| compound | space group | case | theory | remark | result | measured |
|---|---|---|---|---|---|---|
| rhombohedral FeAg2Se2O6 | R-3m, #166 | - | MACE-MPA-0 (machine-learned potential) | not the ground state | volume 14.2 Å³/atom | - |
| cubic CdCu7 | Fm-3m, #225 | - | r2SCAN | - | lattice constant a 7.383 Å; density 9.195 g/cm³; mean distance to the nearest neighbour 2.610 Å; shortest distance from Cu to its first shell of neighbours 2.610 Å; longest distance from Cu to its first shell of neighbours 2.610 Å | - |
| Hf3GeO | Cmcm | - | mBEEF | - | density of states within about 0.2 eV of the Fermi level 0.280 states/eV per atom | - |
| orthorhombic AgCNS | - | (001) in-plane biaxial strain of +1% | PBEsol+D3 | - | computed smallest direct gap 2.481 eV | - |
| Ga2AlB2N5 | Imm2 | +5.4% shear strain between [010] and [001] | PBEsol | - | onset of strong absorption (10 per μm) 4.366 eV; reflectance at 589 nm 17.24 %; refractive index at 589 nm 2.420; extinction coefficient at 589 nm 0.000; refractive index at 193 nm 3.009; extinction coefficient at 193 nm 0.844 | - |
| orthorhombic BaSeBr | Immm, #71 | - | PET-OMAD-S (machine-learned potential) | - | lowest optical phonon at the zone centre (negative if imaginary) 43.94 cm⁻¹ | - |
| trigonal CoGa2S4 (cobalt thiogallate) | P-3m1, #164 | - | rVV10 | - | density of states within about 0.2 eV of the Fermi level 0.241 states/eV per atom; spin polarisation near the Fermi level 99.94 %; shear modulus (Hill average) 22.29 GPa; Young's modulus (Hill average) 57.76 GPa; elastic constant C11 116.4 GPa; elastic constant C12 42.25 GPa | - |
| NbTa2SiC4 | P3m1 | - | r2SCAN | - | density of states within about 0.2 eV of the Fermi level 0.283 states/eV per atom; shear modulus (Hill average) 87.95 GPa; Young's modulus (Hill average) 231.9 GPa; elastic constant C11 353.1 GPa; elastic constant C12 129.2 GPa; elastic constant C13 150.4 GPa | - |
| tetragonal Al2NiIr2MnZr2 | P-4m2, #115 | - | r2SCAN | - | density of states within about 0.2 eV of the Fermi level 0.472 states/eV per atom; shear modulus (Hill average) 78.62 GPa; Young's modulus (Hill average) 208.1 GPa; elastic constant C11 314.5 GPa; elastic constant C12 119.8 GPa; elastic constant C13 156.9 GPa | - |
| rhombohedral Al3GaBP5 | R3m, #160 | (10-10) in-plane biaxial strain of -0.5% | r2SCAN | - | mean electron mass 0.21 m_e | - |
| hexagonal TiRbBr3 | P6_3/mmc, #194 | (11-20) in-plane biaxial strain of -0.8% | PBEsol+DMFT | - | largest lasting moment of a d shell in the paramagnet 1.431 μB; largest instantaneous moment of a d shell 1.861 μB; mass enhancement of the quasiparticles 3.830 | - |
| monoclinic CuGe2As3 | Cc, #9 | P = 1.5 GPa | HSE06 | - | computed band gap 0.24 eV | - |
| monoclinic Hg6PbSnSe6Te2 | Pm, #6 | - | PBEsol | - | density of states within about 0.4 eV of the Fermi level 0.307 states/eV per atom | - |
| orthorhombic SnPdNiY2 | Imm2, #44 | - | v2-sregTM | - | density of states within about 0.2 eV of the Fermi level 0.618 states/eV per atom | - |
| orthorhombic MoCrB2 | Amm2, #38 | - | LDA | - | density of states within about 0.2 eV of the Fermi level 0.607 states/eV per atom; mean Fermi velocity 3.984 10⁵ m/s | - |
| triclinic C3H3N7O3 | P-1, #2 | (100) in-plane biaxial strain of -1.6% | r²SCAN+D3(BJ) | - | computed smallest direct gap 3.322 eV | - |
| Nb4W5 | I4/mmm | +3.6% uniaxial strain along [110] | PBEsol+DMFT | - | largest lasting moment of a d shell in the paramagnet 0.066 μB; largest instantaneous moment of a d shell 1.715 μB; mass enhancement of the quasiparticles 1.043 | - |
| ZnSiO3 | Ibam | - | r2SCAN | doubtful: a label or description may not fit the structure that was computed | static permittivity 5.4 | - |
| orthorhombic Pt2Fe3Rh2Ir | Fmmm, #69 | - | MACE-MPA-0 (machine-learned potential) | without LO-TO splitting | top optical phonon 225 cm-1 | - |
| simple hexagonal Si | P6/mmm | - | rSCAN | - | volume 14.9 Å³/atom | Si (Fd-3m): volume = 20.02 Å³/atom (298 K, diffraction) |
| rhombohedral AlMnO3 | R-3, #148 | - | r²SCAN-L | not the ground state | density of states within about 0.2 eV of the Fermi level 0.604 states/eV per atom; spin polarisation near the Fermi level 100 %; largest spin moment on one atom 3.716 μB | - |
| orthorhombic AlAgMg2S4 | Aem2, #39 | - | PBEsol | - | volume 21.7 Å³/atom | - |
| HfIr5Sn4 | P4/mmm | - | PET-OMat-S (machine-learned potential) | - | elastic constant C44 11.17 GPa; Poisson's ratio (Hill average) 0.432; longitudinal speed of sound in a polycrystal 3.615 km/s; transverse speed of sound in a polycrystal 1.247 km/s; elastic Debye temperature 162.1 K | - |
| rhombohedral AlGa3PSb3 | R3m, #160 | - | r²SCAN+D3(BJ) | - | density of states within about 0.2 eV of the Fermi level 0.032 states/eV per atom | - |